First-principles data

- Ti6ZnSn [Pm-3]: PET-OMAD-S (machine-learned potential) polycrystalline longitudinal sound velocity 5.431 km s⁻¹, polycrystalline transverse sound velocity 2.894 km s⁻¹, θ_D from the mean sound velocity 379.2 K
- Ti4Ir3RhSb4 [P-43m]: DFT (r2SCAN) polycrystalline longitudinal sound velocity 5.160 km s⁻¹, polycrystalline transverse sound velocity 2.663 km s⁻¹, θ_D from the mean sound velocity 331.4 K
- CaMgGa2 [Fm-3m]: SevenNet-l3i5 (machine-learned potential) polycrystalline longitudinal sound velocity 4.428 km s⁻¹, polycrystalline transverse sound velocity 2.253 km s⁻¹, θ_D from the mean sound velocity 271.1 K
- Cs3SO4F [P-43m]: SevenNet-l3i5 (machine-learned potential) polycrystalline longitudinal sound velocity 3.153 km s⁻¹, polycrystalline transverse sound velocity 1.712 km s⁻¹, θ_D from the mean sound velocity 196.7 K
- KRbLaYTeS3 [Pm]: DFT (PBEsol) polycrystalline longitudinal sound velocity 4.009 km s⁻¹, polycrystalline transverse sound velocity 2.290 km s⁻¹, θ_D from the mean sound velocity 244.2 K
- Zr3VO [Pm-3m]: PET-OMat-S (machine-learned potential) polycrystalline longitudinal sound velocity 5.167 km s⁻¹, polycrystalline transverse sound velocity 2.511 km s⁻¹, θ_D from the mean sound velocity 320.7 K
- ordered In0.5Al0.5P0.5Sb0.5 [Pmc21]: HISS+SOC polycrystalline longitudinal sound velocity 5.047 km s⁻¹, polycrystalline transverse sound velocity 2.822 km s⁻¹, θ_D from the mean sound velocity 312.8 K
- AgInSe2 [P3m1]: DFT (PBEsol) polycrystalline longitudinal sound velocity 3.337 km s⁻¹, polycrystalline transverse sound velocity 1.318 km s⁻¹, θ_D from the mean sound velocity 147.2 K; vs measured: AgInSe2 (I-42d): transverse speed of sound = 1.51 km/s (by ultrasonic resonance interference, on a polycrystal); AgInSe2 (chalcopyrite, I-42d): Debye temperature = 138 K (single crystal); AgInSe2 (tetragonal chalcopyrite, I-42d): longitudinal speed of sound = 3.296 km/s (ceramic, ultrasonic resonance interference)